Calculations on PtPbAsO6 in P312 with PBEsol yield an elastic constant C33 of 83.61 GPa, an elastic constant C44 of 51.61 GPa, a Poisson's ratio (Hill average) of 0.270, a longitudinal speed of sound in a polycrystal of 4.517 km/s, a transverse speed of sound in a polycrystal of 2.534 km/s and an elastic Debye temperature of 360.1 K.
As measured, unstrained Ti (P63/mmc) has a volume of 17.66 Å³/atom (diffraction). Calculations on Ti in P6/mmm (-2.4% uniaxial strain along [1-100]) with SG4 yield a volume of 16 Å³ per atom.
Experiment gives unstrained MgGeO3 (C2/c) a volume of 10.88 Å³/atom (293 K, diffraction). Calculations on post-perovskite MgGeO3 (+1% biaxial strain in the (010) plane) with PBEsol yield a volume of 9 Å³ per atom.
Calculations on FeB-type TiSi in #62 (-0.8% biaxial strain in the (100) plane) with PBEsol yield a volume of 14 Å³ per atom.
Calculations on ordered Rb0.5K0.5AuSe in #38 with PBEsol yield a mean electronic relative permittivity of 5.026 and a long-wavelength refractive index (mean over directions) of 2.242.
With HSE06, we obtain for GeAs2 in #205 a lowest optical phonon at the zone centre (negative if imaginary) of 59.31 cm⁻¹.
Calculations on In2Al2NP3 in #25 (+1.5% uniaxial strain along [010]) with PET-OMAD-S (machine-learned potential) yield a volume of 20 Å³ per atom.
Calculations on Y4ScAlN6 in C2/m with AM05 (remark: doubtful: the cell and its end members may not have kept one structure) yield an energy of mixing from Y2ScN3 and Y2AlN3 in the Immm structure of 15.80 meV/atom.
Calculations on BrCl in #63 (-1% biaxial strain in the (100) plane) with PBEsol+D4 (remark: doubtful: it relaxed to a cell whose proportions differ from the given one's by over 8%) yield a theoretical band gap of 1.7 eV.
With WC, we obtain for Na3LaAc2Te6 in #12 (remark: doubtful: it includes the strain energy of another functional's geometry) an energy of mixing from NaAcTe2 and NaLaTe2 in the R-3m structure of 1.709 meV/atom.
With PET-MAD-S 1.6 (machine-learned potential), we obtain for KAgMgSeS in P-1 (remark: without LO-TO splitting) a top optical phonon of 366 cm⁻¹.
With r2SCAN+SOC, we obtain for WMoIrCo in Pmmm (+2.4% biaxial strain in the (001) plane, other dimensions held) a density of states within about 0.2 eV of the Fermi level of 0.535 states/eV per atom, a mean Fermi velocity of 5.760 10⁵ m/s, an energy relative to the unstrained cell of 33.64 meV/atom and a mean in-plane stress, positive in tension of 15.35 GPa.